| Crystal | Symmetry | Theory | Remark | Result | experimental value |
|---|---|---|---|---|---|
| marcasite-type FeSe2 | - | TM | - | atomic volume 16 Å^3/atom | volume 16.52 Å³/atom (198 K, diffraction) |
| MgAl2SiO6 | R-3 | r2SCAN+D3(BJ) | - | atomic volume 9 Å^3/atom | - |
| monoclinic Ru3Cu2Al5 | P2/m | MACE-MPA-0 (machine-learned potential) | - | Voigt–Reuss–Hill shear modulus 93.63 GPa; Hill-averaged Young's modulus 236.9 GPa; Voigt-Reuss-Hill Poisson ratio ν_VRH 0.265; longitudinal sound velocity vl (polycrystalline) 6.475 km/s; isotropic aggregate VS 3.661 km/s; Debye temperature from elastic constants 509.9 K | - |
| AgInTe2 | I-42d | HSE06 | - | calculated Eg 1.0 eV | band gap 0.97 eV (chalcopyrite, 300 K) |
| trigonal KAgHfF6 | P312 | PET-MAD-S 1.6 (machine-learned potential) | - | lowest zone-centre optic mode frequency (negative when imaginary) 29.67 cm-1 | - |
| tetragonal CuIn2 | P4/mmm | r2SCAN | - | density ρ 7.692 g/cm3; mean nearest-neighbour distance 2.739 Å; lattice parameter a 4.491 Å; c-axis length 3.138 Å; mean bond length between the Cu site and its 10 nearest neighbours 2.819 Å | - |
| tetragonal ZnCdS2 | P-4m2 | LDA | doubtful: it includes the strain energy of another functional's geometry | energy of mixing ΔE_mix (reference states: ZnS and CdS, both in space group F-43m) 16.13 meV atom⁻¹ | - |
| cubic Ti2Rh | Fd-3m | HSE06 | without LO-TO splitting | highest Γ-point phonon frequency 469 cm-1 | - |